Computed values

[r2SCAN0] orthorhombic CsErZnSe3 in Cmcm, no. 63: lattice parameter a = 4.120 Å, unit cell dimension b = 16.046 Å, c lattice constant = 10.871 Å; vs experiment: a = 4.117, b = 15.816, c = 10.857 Å (153 K, diffraction, on the paper's own axes)
[revPBE] triclinic NaYbP2S6 in P-1, no. 2: lattice parameter a = 7.173 Å, unit cell dimension b = 7.438 Å, c lattice constant = 9.465 Å, lattice angle α = 85.37 deg, angle β between lattice vectors a and c = 87.42 deg, γ = 87.97 deg
[MS2] åkermanite (dicalcium magnesium disilicate): lattice parameter a = 7.819 Å, c lattice constant = 4.988 Å; vs experiment: a = 7.829, c = 5.005 Å (akermanite, synthetic)
[DFT-PBE] tiemannite (mercury selenide): lattice parameter a = 6.264 Å; vs experiment: a = 6.084 Å (zincblende, 298 K)
[r2SCANh] hexagonal erbium in P63/mmc, no. 194: lattice parameter a = 3.557 Å, c lattice constant = 5.744 Å; vs experiment: a = 3.539, c = 5.601 Å (hcp, 293 K)
[vdW-DF-cx] B1 cesium hydride: lattice parameter a = 6.291 Å; vs experiment: a = 6.376 Å (rock salt, X-ray diffraction)
[revPBE] tetragonal SrMg3SiN4 in I41/a, no. 88: lattice parameter a = 11.696 Å, c lattice constant = 13.727 Å; vs experiment: a = 11.495, c = 13.512 Å (293 K, diffraction)
[DFT-PBEsol] ilmenite sodium bismuthate in R-3, no. 148: lattice parameter a = 5.599 Å, c lattice constant = 16.019 Å; vs experiment: a = 5.56, c = 16.02 Å (diffraction)
[MS2] tetragonal Nd10OSe14 in I41/acd, no. 142: lattice parameter a = 15.599 Å, c lattice constant = 20.622 Å; vs experiment: a = 15.598, c = 20.629 Å (293 K, diffraction)
[BEEF-vdW] Tl2Ba2CaCu2O8 in I4/mmm: lattice parameter a = 3.915 Å, c lattice constant = 30.445 Å; vs experiment: a = 3.855, c = 29.318 Å (O8+delta)
[optB86b-vdW] hexagonal erbium disilicide in P6/mmm, no. 191: lattice parameter a = 4.086 Å, c lattice constant = 3.834 Å; vs experiment: a = 3.78 Å (hexagonal)
[AM05] tetragonal dinickel boride in I4/mcm, no. 140: lattice parameter a = 4.917 Å, c lattice constant = 4.200 Å; vs experiment: a = 4.99, c = 4.244 Å (CuAl2 type)
[PBE0] cubic europium iron garnet in Ia-3d, no. 230: lattice parameter a = 12.481 Å; vs experiment: a = 12.498 Å (garnet)
[r2SCAN0] Cr5Ge3 in I4/mcm: lattice parameter a = 10.087 Å, c lattice constant = 5.004 Å; vs experiment: a = 9.41, c = 4.78 Å (tetragonal)
[B3LYP] cubic GdIn3 in Pm-3m, no. 221: lattice parameter a = 4.728 Å; vs experiment: a = 4.606 Å (powder, 297 K, X-ray diffraction)
[B3LYP] B2 HfRh: lattice parameter a = 3.290 Å; vs experiment: a = 3.227 Å (experimental value quoted from Pearson's Handbook)